crystal  symmetry  case  method  remark  result  experiment
NaCeSe2  R-3m  (11-20) facet, 12.7 Å film  hybrid DFT (HSE06)  -  largest on-site spin moment 0.987 μB  -
ilmenite-type zinc metatitanate  R-3  Re incorporated on the Ti sublattice, 1 in 8  DD-RSH-CAM  doubtful: differences from other cells or methods may come from unequal k-meshes, smearings or other settings  largest on-site spin moment 1.785 μB  -
delafossite YCuO2  R-3m  Bi incorporated on the Cu sublattice, 1 in 13  DFT-PBEsol  doubtful: two programs disagree under PBEsol  largest on-site spin moment 0.232 μB  -
potassium chromium disulfide  P-3m1  (10-10) facet, 12.4 Å film  DFT (r2SCAN)  -  largest on-site spin moment 3.098 μB  -
VInO3  R3c  -  DFT (r2SCAN)  -  largest on-site spin moment 1.863 μB; mixing energy relative to In2O3 and V2O3 in the R-3c structure 52.06 meV atom⁻¹  -
V2Sn2S3Se5  Cm  two-dimensional structure, 1 layer  HSE06+D3(BJ)  -  largest on-site spin moment 1.542 μB  -
GdSI  Pmmn  -  rVV10  -  largest on-site spin moment 6.927 μB  -
CrAsSe  Pca21  -  LDA+U  -  largest on-site spin moment 3.256 μB  -
Mg6VZnO8  P4/mmm  -  TASK  -  largest on-site spin moment 2.715 μB  -
rock-salt SnTe  Fm-3m  Rh substituting for Sn, 1 in 16  DFT (r2SCAN)  -  largest on-site spin moment 0.560 μB  -
CrSnO4  I-4m2  (100) facet, 3.8 Å film  r2SCAN+rVV10  -  largest on-site spin moment 1.656 μB  -
NdSF  P4/nmm  -  DFT-PBEsol  -  largest on-site spin moment 2.872 μB  -
UAg2Tl2Se4  C2/m  -  hybrid DFT (HSE06)  -  largest on-site spin moment 1.967 μB  -
Ba2NiB2O6  C2/m  (100) surface, 12.3 Å film  N12-SX  -  largest on-site spin moment 1.760 μB  -
Cu4CoSi2S7  C2  -  MS1  not the ground state  largest on-site spin moment 2.376 μB  -
MoTlOI4  C2  sheet, 2 layers  HISS  not the ground state  largest on-site spin moment 0.538 μB  -
K2VCl3F  Immm  (010) facet, 12.2 Å film  LDA+U  not the ground state  largest on-site spin moment 2.821 μB  -
Sr2MnO3Cl  P4/nmm  (100) surface, 5.8 Å film  HISS  -  largest on-site spin moment 3.494 μB  -
Te4O9  R-3  As incorporated on the Te sublattice (6-fold site), 1 in 8  EV93  -  largest on-site spin moment 0.061 μB  -
Fe3CuSb4Te4  Pm  -  HISS  not the ground state  largest on-site spin moment 2.897 μB  -
anatase (titania)  -  neutral Ti vacancy, 30-atom cell  DFT (r2SCAN)  doubtful  largest on-site spin moment 0.735 μB  -
langasite-type Sr3Fe3Si2NbO14  -  -  DFT-PBEsol  not the ground state  largest on-site spin moment 3.708 μB  ordered moment 3.87 μB (for Fe, 1.8 K, neutron powder diffraction)
Ca2LaRuO6  R-3  -  mBEEF  -  largest on-site spin moment 2.109 μB  -
CrZn4  -  slab model of the (110) surface, about 13 Å thick ({210} on the underlying cubic axes), with Cd for the outermost Zn  DFT (r2SCAN)  doubtful: the result may have an error that comes from the set-up or the analysis  largest on-site spin moment 3.705 μB  -